Simulation summary

Compound	Space group	System	Theory	Remark	Bulk modulus B [GPa]	measured
FeCoF$_4$	Cmmm	-	SevenNet-0 (machine-learned potential)	-	96	-
WMo3S8	P-6m2	-	rVV10	-	58	-
CdHg$_3$Zn$_2$Se$_6$	P3m1	-	SevenNet-l3i5 (machine-learned potential)	-	46	-
TlSe	F$\bar{4}$3m	-	DFT-PBE	-	26	TlSe (TlSe type (TlSe I), I4/mcm): bulk modulus = 26.8 GPa (polycrystal, 298 K, high-pressure X-ray diffraction)
Pb2Mn2PAs	Pmm2	-	MACE-MPA-0 (machine-learned potential)	doubtful: it relaxed to a cell whose proportions differ from the given one's by over 8%	18	-
HfNbGa$_4$	Pmmm	-	PET-OMat-S (machine-learned potential)	-	103	-
ScY$_2$Al$_2$N$_5$	R3m	-	SevenNet-l3i5 (machine-learned potential)	-	141	-
Rb$_4$TiPtBr$_{12}$	P$\bar{3}$m1	-	PET-MAD-S 1.6+D3(BJ) (machine-learned potential)	-	15	-
cubic GeTe	-	-	MACE-MPA-0 (machine-learned potential)	-	49	GeTe (R3m): bulk modulus = 36.7 GPa (resonant ultrasound spectroscopy at room temperature)
Be$_5$S$_4$Se	I$\bar{4}$m2	-	DFT (LDA)	-	103	-
Y$_3$In$_2$Al$_3$N$_8$	Cm	-	PET-OMAD-S (machine-learned potential)	-	162	-
HfGeO4	Pmmm	-	MACE-MPA-0 (machine-learned potential)	-	190	HfGeO4 (I41/a): bulk modulus = 242 GPa
Sc$_3$GaN$_4$	Pm$\bar{3}$m	fixed Sc$_3$InN$_4$ cell	DFT-PBE	-	146	-
Co$_2$ZrSnH$_6$	Amm2	-	PET-OMat-S (machine-learned potential)	-	90	-
NbOTe	Cmmm	-	SevenNet-0 (machine-learned potential)	-	76	-
La3Al	Pm-3m	on the lattice of La3Sn	PBE+D3(BJ)	-	36	-
Co$_4$HfTiGe$_4$	Cmmm	-	MACE-MPA-0 (machine-learned potential)	-	176	-
PbSi4CGe4	R3m	-	PET-MAD-S 1.6 (machine-learned potential)	-	73	-
FeBiBr	Pmn2$_1$	-	SevenNet-l3i5 (machine-learned potential)	-	60	-
Cs	Im$\bar{3}$m	-	DFT-PBE	-	2	bulk modulus = 2.1 GPa (corrected to 0 K and for zero-point phonon effects)
ThAu	Cmcm	-	MACE-MPA-0 (machine-learned potential)	-	87	-
GaB$_2$AsSb$_2$	P3m1	-	MACE-MPA-0 (machine-learned potential)	doubtful: it relaxed to a cell whose proportions differ from the given one's by over 8%	79	-
Sn$_3$C$_2$Ge	I$\bar{4}$m2	-	PET-MAD-S 1.6 (machine-learned potential)	-	79	-
cubic K$_2$SnBr$_6$	-	-	DFT-PBE	-	11	K2SnBr6 (phase not stated): bulk modulus = 12.5 GPa
BaSrTi$_2$O$_6$	Amm2	-	rigid-ion Morse (force field)	doubtful	165	-
simple cubic Ge	-	-	DFT-PBE	-	68	Ge (diamond, Fd-3m): bulk modulus = 75.2 GPa (300 K)
Bi$_2$O$_3$	Fd$\bar{3}$m	-	SevenNet-l3i5+D3(BJ) (machine-learned potential)	-	42	Bi2O3 (alpha, monoclinic, P21/c): bulk modulus = 85.4 GPa (powder, 300 K, high-pressure synchrotron XRD)
ZrN	Fm$\bar{3}$m	fixed InN cell	DFT-PBEsol	-	205	unstrained ZrN (cubic rocksalt, Fm-3m): bulk modulus = 249 GPa
TiTaIr4	F-43m	-	MACE-MPA-0 (machine-learned potential)	-	272	-
Sc$_2$Cd$_2$CP$_2$	P$\bar{6}$m2	-	PET-OMAD-S (machine-learned potential)	-	92	-
Hg$_2$Zn$_3$S$_4$Se	R3m	-	Stillinger-Weber (force field)	-	80	-
BaCd$_2$CTe	P3m1	-	PET-MAD-S 1.6 (machine-learned potential)	-	51	-